First-principles data

Ti₃CN₂ (space group No. 71) | DFT (PBEsol) | volume 9 Å³/atom
fergusonite LaNbO4 (space group C2/c) | DFT (PBEsol) | volume 14 Å³/atom [experiment: volume 13.95 Å³/atom (diffraction)]
Al₂SbAs (space group No. 115) | DFT-LDA | volume 26 Å³/atom
CuNiCo₄S₈ (space group No. 216) | MACE-MPA-0 (machine-learned potential) | volume 15 Å³/atom
CdZnO₂ (space group No. 156) | DFT (PBE) | volume 15 Å³/atom
ZrBr₄ (space group No. 13) | r2SCAN+D3(BJ) | volume 32 Å³/atom
VNi₃Te₈ (space group No. 12) | rVV10 | volume 25 Å³/atom
marcasite-type FeSe₂ | MACE-MPA-0 (machine-learned potential) | volume 16 Å³/atom [experiment: volume 16.58 Å³/atom (diffraction)]
Zn₄Te₂SeS (space group No. 111) | MACE-MPA-0 (machine-learned potential) | volume 26 Å³/atom
ZnCdTe₂ (space group No. 115) | r2SCAN meta-GGA | volume 32 Å³/atom
NbWSe4 (space group Cm) | PBE+D3(BJ) | volume 20 Å³/atom
Si₈GeC₅Sn₂ (space group No. 8) | DFT (PBE) | volume 16 Å³/atom
AgSbTe2 (space group P4/mmm) | r2SCAN meta-GGA | volume 28 Å³/atom [experiment: volume 27.91 Å³/atom (293 K, diffraction)]
RbAlGeO₄ (space group No. 173) | DFT (PBE) | volume 17 Å³/atom
Cs₃Sn₂PbI₉ (space group No. 164) | SevenNet-0 (machine-learned potential) | volume 50 Å³/atom
Al₂PAs (space group No. 160) | DFT (PBEsol) | volume 22 Å³/atom